Calculated properties

When Bi1 Fe1 O3 (perovskite) is measured, the saturation moment per atom is 0.01 μB (in a saturating field, 5 K, weak ferromagnetism of canted antiferromagnet, epitaxial film, SQUID magnetometry). With LAK, we obtain for Bi1 Fe1 O3 (space group R3m) a net magnetic moment μ of 0.99 Bohr magnetons per atom.
Calculations on Au2 Ge1 (space group Fd-3m) with PBE yield a D_calc of 12.86 g cm⁻³, a nearest-neighbor distance averaged over all atoms of 2.932 angstrom, a cell parameter a of 7.841 angstrom and an average of the 16 shortest interatomic distances from the Ge site of 3.287 angstrom.
With PBE, we obtain for a sheet of Ga4 S1 Se1 Te2 (remark: doubtful) an ionization energy of 5.06 eV.
Calculations on Sb2 Se2 Te1 (space group R-3m) with GW (G0W0@PBE) yield a theoretical direct band gap of 0.312 eV.
With PBE, we obtain for VW (space group Cmmm) (-4.5% biaxial strain in the (001) plane) a density of states N(E) averaged over approximately EF ± 0.2 eV of 0.790 states/eV per atom, a ⟨vF⟩ of 5.548 10⁵ m/s, a ΔE vs. the undeformed cell of 75.95 meV atom⁻¹ and a mean biaxial stress (tension positive) of -19.89 GPa.
Calculations on Ga8 S3 Se5 (space group Cm) with r2SCAN+D3(BJ) yield a hole effective mass (harmonic mean over directions) of 0.388 m0.
With PBEsol, we obtain for C1 Zr1 (space group P6_3mc) (P63mc configuration 2 prior to optimization) an E − E(P63mc, form 1) of 10.09 meV atom⁻¹.
Calculations on Si11 Sn1 (space group C222) (biaxially strained by -1.5% in the (001) plane) with GFN1-xTB (tight binding) yield a volume of 16.8 Å3/atom.
Calculations on SnCSi2O8 (space group C2) (-2.25% biaxial strain in the (001) plane, other dimensions held) with LDA yield a theoretical direct band gap of 2.787 eV.
With PBEsol, we obtain for SrMnPbBi (space group I4/mmm) (remark: not the ground state) a net magnetic moment μ of 0.98 Bohr magnetons per atom.
With MACE-MPA-0 (machine-learned potential), we obtain for Al2 Bi1 La1 O6 (space group P4/mmm) a Voigt–Reuss–Hill shear modulus of 113.7 GPa, an aggregate Young's modulus Y (VRH) of 286.1 GPa, an elastic modulus C11 of 316.0 GPa, an elastic modulus C12 of 137.0 GPa, an elastic modulus C13 of 137.7 GPa and an elastic modulus C33 of 316.4 GPa.
Calculations on MgCdSn2O6 (space group Cm) (-1% uniaxial strain along [100]) with r2SCAN (remark: doubtful) yield a hole effective mass (harmonic mean over directions) of 4.580 m0.
Calculations on Ge1 Pd2 Si1 (space group C222) with BLYP yield a theoretical bandgap energy of 0.00 eV.
Calculations on WMoS6 (space group P4/mmm) with PET-MAD-S 1.6 (machine-learned potential) yield a minimum optical phonon frequency ω_min at the Γ point (imaginary modes negative) of -29.81 1/cm.
Calculations on Al5 Cu1 Mo1 Ta1 (space group P4/mmm) with SevenNet-0 (machine-learned potential) yield a minimum optical phonon frequency ω_min at the Γ point (imaginary modes negative) of 77.41 1/cm.
Calculations on Co7 Mo3 Nb3 (space group R3m) with PBEsol yield a theoretical bandgap energy of 0.00 eV.
In the lab, Mn1 S1 (α, Fm-3m) at ambient pressure shows an ordered moment of 5 μB (for Mn, 4.2 K). With PBEsol, we obtain for Mn1 S1 (space group P6_3/mmc) (P = 2 GPa) a density of states N(E) averaged over approximately EF ± 0.2 eV of 0.571 states/eV per atom, a ⟨vF⟩ of 3.895 10⁵ m/s, a spin polarization P close to the Fermi level of -21.57 % and a largest local magnetic moment (spin contribution) of 1.897 μ_B.
With Stillinger-Weber (force field), we obtain for Cd3ZnTe2Se2 (space group Cmm2) (+1% biaxial strain in the (010) plane) a volume of 29.7 Å3/atom.
Calculations on Ti1 Zr1 (space group Pm-3m) (P = 5 GPa) with rSCAN yield a volume of 18.9 Å3/atom.
Calculations on Au1 Si3 Sr1 (space group I4mm) with PBE yield a density of states N(E) averaged over approximately EF ± 0.2 eV of 0.255 states/eV per atom.
Calculations on Cu2 In1 O4 Sc1 (space group C2/m) (in the Cu2InAlO4 lattice) with PBEsol (remark: doubtful) yield a hole effective mass (harmonic mean over directions) of 3.162 m0.
Calculations on Nb1 Pd1 Si2 (space group P2_1/m) (P = 6 GPa) with PBEsol yield a cell parameter a of 4.807 angstrom, a lattice parameter b of 3.428 angstrom, a lattice parameter c of 7.015 angstrom, a D_calc of 7.346 g cm⁻³, a nearest-neighbor distance averaged over all atoms of 2.395 angstrom and an average of the 7 shortest interatomic distances from the Nb site of 2.623 angstrom.
With r2SCAN, we obtain for Nb3 O8 W1 (space group C2/m) (biaxially strained by -0.75% in the (001) plane) a longest O–neighbour distance in the first coordination sphere of 2.092 angstrom and a (001) out-of-plane strain of 0.900 %.
In experiments on ZrH2 (I4/mmm), the volume is 9.13 Å³/atom (diffraction). Calculations on delta-ZrH2 (space group Fm-3m) with PET-OMat-S (machine-learned potential) yield a volume of 9.3 Å3/atom.
Calculations on O4 Si1 Sn1 (space group P2_1/c) with PBE (remark: doubtful) yield a hole effective mass (harmonic mean over directions) of 1.850 m0.
With PBEsol, we obtain for rutile CrO2 (space group P4_2/mnm) (relaxed from the rutile structure) a density of states N(E) averaged over approximately EF ± 0.2 eV of 0.255 states/eV per atom, a spin polarization P close to the Fermi level of 100 % and a largest local magnetic moment (spin contribution) of 1.717 μ_B.
Calculations on As1 In2 P1 (space group Cm) with PW91 yield an E_form of -0.24 eV per atom.
With PBE, we obtain for a sheet of ScTeCl (+2.4% uniaxial strain in its plane, at right angles to a shortest lattice vector) an ionization energy of 6.89 eV.
Calculations on Ge6 Ti9 Zr1 (space group Amm2) (biaxially strained by -1.6% in the (010) plane) with PBEsol yield a longest Zr–neighbour distance in the first coordination sphere of 3.245 angstrom and a (010) out-of-plane strain of 1.021 %.
With LDA, we obtain for Ca1 Cl2 O2 Ti1 (space group Pmm2) (remark: doubtful) a hole effective mass (harmonic mean over directions) of 1.739 m0.
With PBEsol, we obtain for Nb3 O8 Ta1 (space group Cmmm) a K0 of 258 GPa.
With PBEsol, we obtain for Co1 Fe1 Ni3 Pt3 (space group P-4m2) a volume of 12.4 Å3/atom.